Q: What does r2SCAN+D3(BJ) give for Mg2CdZn3O6 (space group Cm) (-0.75% axial strain in the [001] direction) (remark: doubtful)?
A: The hole mass (harmonic mean over directions) is 0.911 m_e.

Q: What does DFT (PBEsol) give for TiSi2 (space group Fm-3m)?
A: The volume is 16.9 Å³ per atom.
Experimentally, TiSi2 (Fddd) has a volume of 14.14 Å³/atom (diffraction).

Q: What does DFT (PBEsol) give for HfGeO4 (space group I41/a) (under biaxial strain of +3% in the (001) plane, other dimensions fixed)?
A: The mean distance to the nearest neighbour is 1.871 Å, the shortest distance from Ge to its first shell of neighbours is 1.811 Å and the longest distance from Ge to its first shell of neighbours is 1.811 Å.

Task: estimate the DFT (PBE) result for MgZn5O6 (space group P3m1) (under biaxial strain of +1% in the (0001) plane).
Answer: strain normal to the (0001) plane -0.962 %